Ca5Si3 (I4/mcm): theory against experiment

### Lattice constant a
| source | value | notes |
|---|---|---|
| lab | 7.64 Å | Cr5B3 type, single crystal |
| lab | 7.649 Å | - |
| DFT (PBEsol) | 7.562 Å | calculated |
| DFT (PBE) | 7.638 Å | calculated |

### Lattice constant c
| source | value | notes |
|---|---|---|
| lab | 14.835 Å | - |
| DFT (PBE) | 14.8 Å | calculated |
| DFT (PBEsol) | 14.59 Å | calculated |

### Volume
| source | value | notes |
|---|---|---|
| lab | 27.13 Å³/atom | diffraction |
| MACE-MPA-0 (machine-learned potential) | 26.94 Å³/atom | calculated |
| DFT-LDA | 25.54 Å³/atom | calculated |
| DFT (PBE) | 26.98 Å³/atom | calculated |
| DFT (PBEsol) | 26.02 Å³/atom | calculated |
| PET-OMat-S (machine-learned potential) | 27.01 Å³/atom | calculated |
| r2SCAN meta-GGA | 26.95 Å³/atom | calculated |

### Formation energy
| source | value | notes |
|---|---|---|
| lab | -442 kJ/mol, or -0.573 eV per atom | formation enthalpy, give or take 0.036, at 298 K, from vapour pressures by Knudsen effusion |
| lab | -442.4 kJ/mol, or -0.5731 eV/atom | formation enthalpy, powder, 298 K, Knudsen effusion mass spectrometry and microbalance |
| DFT-LDA | -0.521 eV/atom | calculated |
| DFT (PBE) | -0.486 eV/atom | calculated |
| MACE-MPA-0 (machine-learned potential) | -0.49 eV/atom | calculated |
| PET-OMat-S (machine-learned potential) | -0.49 eV/atom | calculated |
| DFT (PBEsol) | -0.522 eV/atom | calculated |
| r2SCAN meta-GGA | -0.564 eV/atom | calculated |

### Density
| source | value | notes |
|---|---|---|
| lab | 2.22 g/cm³ | Cr5B3 type, single crystal, X-ray density |
| DFT (PBEsol) | 2.265 g/cm³ | calculated |
| DFT (PBE) | 2.19 g/cm³ | calculated |
| r2SCAN meta-GGA | 2.19 g/cm³ | calculated |